{"compound": "ZnMg4SeTe4", "space_group": "Imm2", "method": "PET-OMat-S (machine-learned potential)", "modulus of rigidity (Hill average) [GPa]": 14.27, "aggregate Young's modulus Y (VRH) [GPa]": 38.02, "ν_H": 0.332, "v_L (polycrystal) [km s⁻¹]": 3.809, "transverse acoustic velocity v_T in polycrystalline form [km s⁻¹]": 1.910, "Θ_D (elastic) [K]": 201.1}
{"compound": "orthorhombic Al2B2Mn2Ni", "space_group": "#65", "method": "GGA-PBEsol", "total magnetic moment per atom [μB/atom]": 0.02}
{"compound": "triclinic C2H7N3O2", "space_group": "#2", "system": "under an applied pressure of 3 GPa", "method": "r²SCAN+D3(BJ)", "V/N [Å3/atom]": 7.0, "lab value": "C2H7N3O2 (P-1) at ambient pressure: volume 7.98 Å³/atom (293 K, diffraction)"}
{"compound": "tetragonal BrOSb", "space_group": "#129", "system": "(001)-plane biaxial strain: +4.5%", "method": "vdW-DF-cx", "remark": "doubtful: it relaxed to a cell whose proportions differ from the given one's by over 8%", "effective mass of electrons [mₑ]": 0.46}
{"compound": "hexagonal AsC2SbSc4", "space_group": "#187", "system": "(11-20)-plane biaxial strain: +1%", "method": "PET-MAD-S 1.6 (machine-learned potential)", "V/N [Å3/atom]": 17.4}
{"compound": "hexagonal AlHfTa", "space_group": "#194", "method": "DFT-LDA", "near-Fermi-level density of states (DOS, window half-width ≈ 0.2 eV) [states/eV per atom]": 0.376}
{"compound": "orthorhombic CeNi", "space_group": "#63", "method": "GGA-PBEsol", "cell parameter a [angstrom]": 3.495, "lattice parameter b [angstrom]": 10.60, "unit-cell edge length c [angstrom]": 4.134, "mass per unit volume [g/cm^3]": 8.624, "mean nearest-neighbour (NN) spacing [angstrom]": 2.706, "shortest distance between nickel and a neighbouring atom [angstrom]": 2.621, "lab value": "a = 3.77, b = 10.46, c = 4.37 Å (295 K, on the paper's own axes)"}
{"compound": "cubic CoGaRuV", "space_group": "#216", "system": "cell parameters taken from RuFeCoGa", "method": "r²SCAN+rVV10", "near-Fermi-level density of states (DOS, window half-width ≈ 0.2 eV) [states/eV per atom]": 0.589, "average Fermi velocity [10⁵ m/s]": 2.429, "degree of spin polarisation around E_F [%]": 92.62, "maximum atom-resolved spin moment [μB]": 1.099}